intermetallic Ni6CuAgGa4 (No. 139) by PET-MAD-S 1.6 (machine-learned potential) (remark: doubtful: it relaxed to a cell whose proportions differ from the given one's by over 8%) -> cell volume per atom 12 Å3/atom
Ta2Co2AlAs (Ama2) by MACE-MPA-0 (machine-learned potential) -> cell volume per atom 16 Å3/atom
Pt7Ge3Si (No. 187) by DFT-PBEsol -> cell volume per atom 16 Å3/atom
gallium aluminum arsenide (GaAl2As3) (No. 156), (0001) in-plane biaxial strain of +3.6% by DFT-PBEsol -> cell volume per atom 24 Å3/atom
intermetallic HfCuIn (No. 189), (0001) in-plane biaxial strain of +0.5% by DFT-PBEsol -> cell volume per atom 18 Å3/atom
lutetium vanadium bismuth oxide (LuVBiO) (No. 51) by SevenNet-l3i5 (machine-learned potential) (remark: doubtful: it relaxed to a cell whose proportions differ from the given one's by over 8%) -> cell volume per atom 21 Å3/atom
ordered InAs0.25Sb0.75 (No. 160) by DFT-r2SCAN -> cell volume per atom 34 Å3/atom
intermetallic RuCuZn2 (No. 225) by DFT-r2SCAN -> cell volume per atom 13 Å3/atom
strontium chloride (SrCl2) (No. 164) by DFT (LDA) -> cell volume per atom 29 Å3/atom; vs experiment: SrCl2 (Fm-3m): volume 28.23 Å³/atom (diffraction)
intermetallic MoPd3Ni (No. 15) by PET-OMat-S (machine-learned potential) -> cell volume per atom 14 Å3/atom
Ge2HgS2Te (No. 164) by PET-MAD-S 1.6 (machine-learned potential) -> cell volume per atom 22 Å3/atom
ordered AlP0.4As0.6 (No. 119), under 1 GPa by DFT-HSE06 -> cell volume per atom 22 Å3/atom
intermetallic FePd4Mn4 (No. 12) by DFT-r2SCAN (remark: not the ground state; doubtful: it relaxed to a cell whose proportions differ from the given one's by over 8%) -> cell volume per atom 15 Å3/atom
post-aragonite CaCO3 (Pmmn), at 8 GPa by DFT-r2SCAN -> cell volume per atom 10 Å3/atom; vs experiment: CaCO3 (R-3c) at ambient pressure: volume 12.23 Å³/atom (298 K, diffraction)
L21 UNi2In by DFT-r2SCAN -> cell volume per atom 17 Å3/atom
Fe3Pt (P4/mmm) by MEAM (force field) -> cell volume per atom 12 Å3/atom; vs experiment: Fe3Pt (Pm-3m): volume 12.97 Å³/atom (diffraction)